{"compound": "HfPtZn", "space_group": "P21/m", "method": "hybrid DFT (HSE06)", "density of states within about 0.4 eV of the Fermi level [states/eV per atom]": 0.298}
{"compound": "YSc4", "space_group": "I4/mmm, No. 139", "method": "DFT (r2SCAN)", "elastic constant C33 [GPa]": 54.35, "elastic constant C44 [GPa]": 29.82, "Poisson's ratio (Hill average)": 0.349, "longitudinal speed of sound in a polycrystal [km/s]": 4.578, "transverse speed of sound in a polycrystal [km/s]": 2.206, "elastic Debye temperature [K]": 247.4}
{"compound": "CsKPdICl3", "space_group": "Pm, No. 6", "method": "SevenNet-l3i5 (machine-learned potential)", "transverse speed of sound in a polycrystal [km/s]": 1.152, "elastic Debye temperature [K]": 114.2}
{"compound": "NiInCu2", "space_group": "I-4m2, No. 119", "system": "on the lattice of NiAgCu2", "method": "DFT (r2SCAN)", "remark": "without LO-TO splitting", "top optical phonon [cm⁻¹]": 255}
{"compound": "MgYPt2", "space_group": "Fm-3m, No. 225", "method": "hybrid DFT (HSE06)", "volume [Å³ per atom]": 19}
{"compound": "HgGaSSe", "space_group": "R3m", "method": "r2SCAN+D3(BJ)", "volume [Å³ per atom]": 24}
{"compound": "K2InBiCl6", "space_group": "R3, No. 146", "system": "+2.25% shear strain between [11-20] and [0001]", "method": "hybrid DFT (HSE06)", "calculated band gap [eV]": 3.1}
{"compound": "CsYSe2", "space_group": "P-3m1, No. 164", "method": "DFT (LDA)", "mean electron mass [electron masses]": 0.43}
{"compound": "HfGeO4", "space_group": "I4_1/a, No. 88", "method": "PBE0@PBE", "calculated band gap [eV]": 7.0}
{"compound": "In3GaN3Sb", "space_group": "Pm, No. 6", "method": "hybrid DFT (HSE06)", "calculated band gap [eV]": 0.0}
{"compound": "InGa5As3Sb3", "space_group": "P3m1, No. 156", "system": "+1.6% biaxial strain in the (0001) plane", "method": "DFT (r2SCAN)", "energy relative to the unstrained cell [meV/atom]": 5.364, "mean in-plane stress, positive in tension [GPa]": 1.945}
{"compound": "Cu2Ag", "space_group": "P4/nmm, No. 129", "method": "DFT-PBEsol", "lowest optical phonon at the zone centre (negative if imaginary) [cm⁻¹]": 58.92}
{"compound": "Ca4Pd4ZnCd", "space_group": "C2/m, No. 12", "method": "DFT-PBEsol", "bulk modulus [GPa]": 69}
{"compound": "CaCrBr5Cl", "space_group": "P1, No. 1", "method": "DFT (LDA)", "net moment [μB per atom]": 0.3}
{"compound": "NiSn", "space_group": "P63/mmc", "system": "-0.75% uniaxial strain along [0001]", "method": "DFT (r2SCAN)", "volume [Å³ per atom]": 17, "experimental value": "unstrained NiSn (P63/mmc): volume 18.18 Å³/atom (diffraction)"}
{"compound": "CaMgZn2Ga", "space_group": "I-4m2, No. 119", "method": "HSE03", "density of states within about 0.2 eV of the Fermi level [states/eV per atom]": 0.412, "elastic constant C11 [GPa]": 38.45, "elastic constant C12 [GPa]": 57.22, "elastic constant C13 [GPa]": 44.56, "elastic constant C33 [GPa]": 58.21, "elastic constant C44 [GPa]": 27.21}
{"compound": "tetragonal BaWO4", "system": "started as C2/c", "method": "DFT-PBEsol", "shear modulus (Hill average) [GPa]": 25.18, "Young's modulus (Hill average) [GPa]": 66.65, "elastic constant C11 [GPa]": 98.13, "elastic constant C12 [GPa]": 59.50, "elastic constant C13 [GPa]": 43.89}
{"compound": "V3PtB4", "space_group": "Pmmm, No. 47", "method": "hybrid DFT (HSE06)", "remark": "doubtful: it includes the strain energy of another functional's geometry", "energy of formation [eV per atom]": -0.8}
{"compound": "BaAl2Se2Te2", "space_group": "Cccm, No. 66", "system": "-1% uniaxial strain along [100]", "method": "hybrid DFT (HSE06)", "calculated smallest direct gap [eV]": 3.394}
{"compound": "CsAgAlF6", "space_group": "C2, No. 5", "system": "on the lattice of RbAgAlF6", "method": "DFT (r2SCAN)", "mean distance to the nearest neighbour [Å]": 1.951, "mean distance from the Cs site to its 6 nearest neighbours [Å]": 2.842}
{"compound": "AlNbO4", "space_group": "Cmmm, No. 65", "method": "DFT-PBEsol", "volume [Å³ per atom]": 10}
{"compound": "FePt5", "space_group": "Cmmm, No. 65", "method": "r2SCAN+rVV10", "net moment [μB per atom]": 0.9}
{"compound": "CuAuAl2S4", "space_group": "I-4, No. 82", "method": "hybrid DFT (HSE06)", "volume [Å³ per atom]": 20}
{"compound": "MoNi3Al2", "space_group": "P4/mmm, No. 123", "method": "EAM (force field)", "volume [Å³ per atom]": 14}